BaCs<sub>2</sub>Br<sub>4</sub> (Cc, monoclinic); r²SCAN+rVV10; magnetic moment 0.00 μB per atom
LaOF (lanthanum oxyfluoride) (F-43m, cubic); r2SCAN; volume 14.8 Å³ per atom; vs measured: LaOF (R-3m): volume = 15.96 Å³/atom (diffraction)
CaSO4 (P42nm), no spin; r2SCAN; formation energy -2.17 eV per atom; vs measured: CaSO4 (Cmcm): formation enthalpy = -1434 kJ/mol, or -2.477 eV/atom (high-temperature oxide melt solution calorimetry)
ScInS2 (R-3m); r²SCAN+rVV10 (remark: the crystal is unstable); energy to give off solid S 1.04 eV per S atom